Computed values

| crystal | symmetry | system | measured | method | volume [Å³/atom] |
|---|---|---|---|---|---|
| B-type Sc2O3 | C2/m | +1.5% uniaxial strain along [001] | unstrained Sc2O3 (Ia-3): volume 11.92 Å³/atom (diffraction) | MACE-MPA-0 (machine-learned potential) | 11.5 |
| W₃Re | Pm3̄n, #223 | - | - | SevenNet-l3i5 (machine-learned potential) | 16.1 |